First-principles data

[LDA] Hg2Zn5S6Se [R3m] (remark: doubtful: the gap is so narrow that the bands may be crossed or inverted): calculated band gap = 0.05 eV
[PET-OMat-S (machine-learned potential)] NaCl-type lanthanum antimonide, biaxially strained by +2% in the (001) plane: volume = 36.4 Å³ per atom [measured: unstrained LaSb (Fm-3m): volume = 33.93 Å³/atom (diffraction)]
[PBE] Cd3MnAs2I2 [P3m1]: largest spin moment on one atom = 4.113 μB
[PET-OMat-S (machine-learned potential)] AuBiTe2 [P3m1]: volume = 37.8 Å³ per atom
[PBE] ordered MgS0.5Se0.25Te0.25 [R3m]: hole mass (harmonic mean over directions) = 0.469 m_e
[r2SCAN] LaMnRuSi2 [I-4m2], under uniaxial strain of +1.5% in the [100] direction: density of states within about 0.2 eV of the Fermi level = 0.313 states/eV per atom, spin polarisation near the Fermi level = 25.06 %, largest spin moment on one atom = 3.116 μB
[LDA] WGeSi [Cm] (remark: doubtful: it includes the strain energy of another functional's geometry): formation energy = -0.20 eV per atom
[PBEsol] V3Sb2Se3 [P-62m], +2.4% uniaxial strain along [0001]: net magnetic moment = 0.44 μB per atom
[LDA] AuCuSn2 [Imm2], biaxially strained by +3% in the (100) plane: density of states within about 0.2 eV of the Fermi level = 0.365 states/eV per atom
[PBE] quartz (silica) [P3221]: energy relative to the C2 structure = -30.50 meV/atom
[PBE] β-tin-type indium antimonide: calculated band gap = 0.00 eV [measured: InSb (zincblende, F-43m): band gap = 0.17 eV (300 K)]
[MACE-MPA-0+D3(BJ) (machine-learned potential)] Sn2ZrS6 [P-3m1]: volume = 21.9 Å³ per atom